HP3-SiS2: theory against experiment

Lattice constant a: calculated: PBE+D3(BJ) 5.383 Å; DFT-PBE 5.641 Å; DFT (r2SCAN) 5.545 Å; r²SCAN+D3(BJ) 5.443 Å; DFT (LDA) 5.371 Å; hybrid DFT (HSE06) 5.593 Å; DFT-PBEsol 5.499 Å | lab: 5.42 Å (X-ray diffraction)
Lattice constant c: calculated: DFT-PBE 8.716 Å; r²SCAN+D3(BJ) 8.723 Å; DFT (LDA) 8.619 Å; DFT (r2SCAN) 8.696 Å; DFT-PBEsol 8.606 Å; hybrid DFT (HSE06) 8.667 Å; PBE+D3(BJ) 8.773 Å | lab: 8.718 Å (diffraction)
Volume: calculated: rSCAN 22.19 Å³/atom; DFT (LDA) 20.72 Å³/atom; DFT-PBE 23.14 Å³/atom; HSE06+D3 20.8 Å³/atom; GAM 22.86 Å³/atom; revPBE 24.23 Å³/atom; MS1 23.01 Å³/atom; TM 21.31 Å³/atom; DFT-PBEsol 21.66 Å³/atom; hybrid DFT (HSE06) 22.6 Å³/atom; PET-OMat-S+D3(BJ) (machine-learned potential) 21.33 Å³/atom; HSE12s 22.26 Å³/atom; PBEsol+D3 20.31 Å³/atom; DFT (r2SCAN) 22.34 Å³/atom | lab: 21.34 Å³/atom (diffraction)